Calculations on ZnGaAsS (R3m) with HSE06 yield a calculated least direct gap of 1.98 eV and a calculated band gap with spin-orbit coupling of 1.87 eV.
Calculations on La3AlO6 (Cmc21) with r2SCANh yield a calculated least direct gap of 5.63 eV, a calculated band gap with spin-orbit coupling of 5.61 eV, a density of 5.79 g/cm³ and an energy above competing phases of 24 meV/atom.
Calculations on ordered In0.5Al0.5Sb (P-4m2) with HSE06 yield a calculated least direct gap of 1.27 eV and a calculated band gap with spin-orbit coupling of 1.03 eV.
With HSEsol, we obtain for BaZn2O3 (Cmc21) a calculated least direct gap of 3.55 eV, a calculated band gap with spin-orbit coupling of 3.55 eV, a density of 6.02 g/cm³ and an energy above competing phases of 9 meV/atom.
With r2SCAN, we obtain for NbAs3O8 (Pc) a calculated least direct gap of 2.77 eV and a calculated band gap with spin-orbit coupling of 2.24 eV.
With HSE06, we obtain for SrInON (Pca21) a calculated least direct gap of 1.82 eV, a calculated band gap with spin-orbit coupling of 1.82 eV, a density of 5.32 g/cm³ and an energy above competing phases of 174 meV/atom.
With HSE06, we obtain for Na2Ti2O5 (C2/m) a calculated least direct gap of 5.11 eV, a density of 2.99 g/cm³ and an energy above competing phases of 30 meV/atom. Experiment gives Na2Ti2O5 (orthorhombic) a density of 3.42 g/cm³.
With HSE06, we obtain for Al2GeO4F2 (Pnma) a calculated least direct gap of 6.48 eV, a calculated band gap with spin-orbit coupling of 6.48 eV, a density of 4.14 g/cm³ and an energy above competing phases of -53 meV/atom.
Calculations on ordered Mg0.5Zn0.5S (P-4m2) with HSE06 yield a calculated least direct gap of 3.86 eV.
With HSE06, we obtain for CeU3O8 (Cmmm) a calculated least direct gap of 1.66 eV, a density of 10.06 g/cm³ and an energy above competing phases of 4 meV/atom.
Calculations on Ca2LaTaO6 (Pc) with HSE06 yield a calculated least direct gap of 5.92 eV.
With HSE06, we obtain for orthorhombic inverse perovskite Sr3SiO a calculated least direct gap of 0.71 eV. In experiments on it, the band gap is 0.84 eV (powder, diffuse reflectance).
Calculations on MgCd2Te3 (Cc) with HSE06 yield a calculated least direct gap of 2.13 eV.
Calculations on Sr3AlN3 (P63/m) with HSE06 yield a calculated least direct gap of 1.41 eV.
Calculations on ordered Sn0.5Ge0.5O2 (Cmmm) with HSE06 yield a calculated least direct gap of 3.06 eV, a density of 6.66 g/cm³ and an energy above competing phases of 51 meV/atom.
With HSE06, we obtain for Be5Te3Se2 (I-4m2) a calculated least direct gap of 2.71 eV.
Calculations on CuIn2PS2 (I-4m2) with HSE06 yield a calculated least direct gap of 1.04 eV, a density of 4.69 g/cm³ and an energy above competing phases of 15 meV/atom.
With HSE06, we obtain for hexagonal GdInO3 a calculated least direct gap of 3.67 eV.
With HSE06, we obtain for Ga2SiS (I-42d) a calculated least direct gap of 2.26 eV.
With r2SCAN, we obtain for MgMoN2 (P63/mmc) a calculated least direct gap of 1.78 eV.
Calculations on ordered ZnSe0.2S0.8 (I-4m2) with HSE06 yield a calculated least direct gap of 3.05 eV and a calculated band gap with spin-orbit coupling of 2.97 eV.
With HSE06, we obtain for K2S2O6 (P321) a calculated least direct gap of 7.09 eV.
With HSE06, we obtain for MgHg2Se3 (Imm2) a calculated least direct gap of 0.93 eV, a calculated band gap with spin-orbit coupling of 0.83 eV, a density of 6.46 g/cm³ and an energy above competing phases of 10 meV/atom.
Calculations on W(N3)6 (P-3) with HSE06+D3 yield a calculated least direct gap of 2.85 eV, a density of 2.52 g/cm³ and an energy above competing phases of 772 meV/atom.